DFT results

compound  symmetry  system  method  result  experimental value
AlCuPt$_2$  P4/mmm, no. 123  -  PBE  unit-cell edge length a 3.998 Å; cell parameter along the c axis 3.532 Å  -
Co$_2$Ge$_2$La  I4/mmm, no. 139  -  PBE  unit-cell edge length a 4.068 Å; cell parameter along the c axis 10.45 Å; density ρ 7.718 g cm⁻³; mean nearest-neighbour distance 2.531 Å; minimum nearest-neighbour distance 2.362 Å  a = 4.11, c = 10.26 Å (powder X-ray diffraction)
InGaSeTe  P3m1  -  PBE+D3(BJ)  unit-cell edge length a 4.063 Å; cell parameter along the c axis 16.56 Å; density ρ 5.488 g cm⁻³; mean nearest-neighbour distance 2.647 Å; mean layer spacing 8.280 Å  -
1T-hafnium(IV) selenide  P-3m1, no. 164  substitutional P on the Se site, 1 in 18  PBE+D3(BJ)  unit-cell edge length a 3.707 Å; cell parameter along the c axis 6.029 Å; mean distance between the dopant and its 3 nearest neighbours 2.525 Å; relative variation of the volume per atom -1.979 %  -
AuGe$_2$InN$_4$  I-4, no. 82  -  PBEsol  unit-cell edge length a 4.816 Å; cell parameter along the c axis 8.875 Å  -
barium selenite (BaSeO$_3$)  P2$_1$/m, no. 11  -  PBEsol  unit-cell edge length a 4.672 Å; length of lattice vector b 5.648 Å; cell parameter along the c axis 6.815 Å; density ρ 5.105 g cm⁻³; mean nearest-neighbour distance 1.925 Å; conventional unit-cell parameter β 107.1 deg  a = 4.677, b = 5.645, c = 6.851 Å (single crystal, single-crystal X-ray diffraction, on the paper's own axes)
HfSe$_4$Ti  -  two-dimensional crystal  r²SCAN  unit-cell edge length a 3.677 Å; length of lattice vector b 6.368 Å; height difference Δz between the highest and lowest atoms 3.105 Å  -
PbSi5  P3m1  Al substituting for Pb, 1 in 4  r²SCAN  unit-cell edge length a 3.950 Å; cell parameter along the c axis 9.908 Å; mean distance between the dopant and its 4 nearest neighbours 2.413 Å; relative variation of the volume per atom -2.469 %  -